Calculated properties

With PBEsol, we obtain for PdAu2 (Cmcm) a volume of 16.1 Å³/atom.
With PBEsol, we obtain for PuAu5 (P6/mmm) a net magnetic moment of 0.96 μB/atom.
Experiment gives C19H15NO6S4 (P-1) at ambient pressure a volume of 11.40 Å³/atom (300 K, diffraction). Calculations on C19H15NO6S4 (P-1) (at 0.5 GPa) with r2SCAN+D3(BJ) (remark: doubtful: the cell isn't fully relaxed) yield a volume of 10.4 Å³/atom.
Calculations on Hg2ZnSTe2 (I-4m2) with Stillinger-Weber (force field) yield a lowest optical phonon at the zone centre (negative if imaginary) of 52.17 cm⁻¹.
Experiment gives YCo (amorphous) a saturation moment per atom of 0.3 μB (film, 4.2 K). Calculations on YCo (P63/mmc) with r²SCAN yield a net magnetic moment of 0.26 μB/atom.
With r²SCAN, we obtain for CsKCa2As2 (P4mm) a theoretical band gap of 1.67 eV.
Measurements on Xe (solid, Fm-3m) find an exciton binding energy of 1 eV (Frenkel exciton, gap minus lowest exciton energy) and a refractive index of 1.49 (40 K). With HSE06+BSE, we obtain for Xe (Im-3m) a binding energy of the lowest direct exciton of 1.556 eV, an energy of the lowest bright exciton of 5.822 eV and a refractive index at 589 nm with excitons of 1.590.
With LAK, we obtain for Zr3Cu (Pm-3m) (remark: doubtful: it includes the strain energy of another functional's geometry) a formation energy of 0.15 eV/atom.